First-principles data

Calculations on Sc₃HfGeSi₇ (Pmm2, orthorhombic) with r2SCAN meta-GGA yield a net magnetic moment of 0.00 μB/atom.
With r2SCAN meta-GGA, we obtain for Fe₆Co₉Cu (P4/mmm, tetragonal) a density of 8.53 g/cm³, an energy above competing phases of 36 meV/atom, a cohesive energy of 4.78 eV/atom and a states at Fermi level of 0.36 per eV per atom.
Measurements on BaMoO4 (I41/a) find a formation enthalpy of -1548 kJ/mol (scheelite, tetragonal, powder, 298.15 K, solution calorimetry). Calculations on scheelite-type BaMoO₄ with r2SCAN+U yield a formation energy of -2.67 eV/atom.
Calculations on LiAlTe₂ (Pna2₁, orthorhombic) with HSE06 hybrid DFT yield a volume of 30.1 Å³/atom.